Calculated properties

Crystal, Space group, Method, Result, observed
PtRhSbTe₃, P2₁, r2SCAN+rVV10, modulus of elasticity in shear 51 GPa; Young modulus 131 GPa, -
CaFe2O4-type Al₂MgO₄, -, hybrid DFT (HSE06), calculated minimum direct energy gap 7.18 eV, -
Ac₂O₂Te, I4/mmm, DFT (r2SCAN), mass density 8.24 g/cm³; formation energy ΔE_cp relative to the most competing phases -242 meV atom⁻¹; E_coh 6.28 eV atom⁻¹, -
Al₂C₅Cd₂Ti₉Tl₂, R3m, DFT (r2SCAN), formation energy per atom -0.7 eV atom⁻¹, -
DyGaO₃, Ia-3, DFT (r2SCAN), modulus of elasticity in shear 78 GPa; Young modulus 202 GPa, -
H-BLaO₃, -, DFT (r2SCAN), mass density 5.11 g/cm³; formation energy ΔE_cp relative to the most competing phases 16 meV atom⁻¹; E_coh 7.06 eV atom⁻¹, "density = 5.06 g/cm³ (high-temperature monoclinic, directly measured density)"
BaO₅Ti₂, C2, hybrid DFT (HSE06), calculated E_g 3.7 eV, "optical gap = 3.4 eV (roughly, at an unstated temperature, from the optical absorption edge, on a single crystal)"
WO2F2, R3c, hybrid DFT (HSE06), calculated E_g 5.1 eV, -